DFT results

- InHfLu [P4/nmm, #129]: r²SCAN formation energy -0.3 eV per atom
- Mn₃MoSe₄ [P-43m, #215]: r²SCAN (remark: doubtful) density of states within about 0.2 eV of the Fermi energy 0.611 states/eV per atom, spin polarisation near the Fermi level -100 %, largest local spin magnetic moment μ_spin 4.074 μB
- A15 niobium-tin [Pm-3n, #223], +0.8% [001] uniaxial strain: HSE06 volume per atom 18 Å3/atom [lab value: unstrained Nb3Sn (Pm-3n): volume = 18.42 Å³/atom (diffraction)]
- orthorhombic perovskite potassium niobate: r²SCAN-L (remark: doubtful: a reported test of magnetic order or of stability may not show what is said of it) effective mass of electrons 0.54 mₑ
- calcite-type nickel carbonate, -1% [1-100] uniaxial strain: MACE-MPA-0 (machine-learned potential) (remark: not the ground state) energy difference ΔE with respect to the unstrained lattice 0.611 meV atom⁻¹, uniaxial stress (tension positive) -2.134 GPa
- K2NiF4-type ZrBa₂O₄: PBEsol elastic stiffness c33 203.2 GPa, elastic stiffness c44 44.44 GPa, Poisson's ratio (Hill) 0.287, longitudinal sound velocity v_l (polycrystalline) 5.657 km/s, isotropic aggregate V_S 3.093 km/s, elastic Debye temperature θ_D 402.8 K
- GaRh₂Mn [I4/mmm, #139], at the lattice parameters of VRh₂Ga: PBEsol net magnetic moment μ 0.8 μB per atom
- gold(III) chloride [P2₁/c, #14], under biaxial strain of +0.75% in the (001) plane: r²SCAN+D3(BJ) volume per atom 26 Å3/atom [lab value: unstrained AuCl3 (P21/c): volume = 26.81 Å³/atom (diffraction)]
- AgCu2Al3 [P-3m1]: MACE-MPA-0 (machine-learned potential) volume per atom 15 Å3/atom
- LaNaK₂F₆ [I4/m, #87], (001) biaxial strain, ε_∥ = +1.5%, ε_⊥ = 0: HSE06 (remark: doubtful) directional harmonic mean hole mass ⟨1/m_h*⟩⁻¹ 4.666 mₑ
- SbGaO3 [R3m]: LDA effective mass of electrons 0.33 mₑ
- CoAlNb [P6₃/mmc, #194]: PBEsol elastic stiffness c33 331.6 GPa, elastic stiffness c44 70.77 GPa, Poisson's ratio (Hill) 0.348, longitudinal sound velocity v_l (polycrystalline) 6.252 km/s, isotropic aggregate V_S 3.020 km/s, elastic Debye temperature θ_D 420.1 K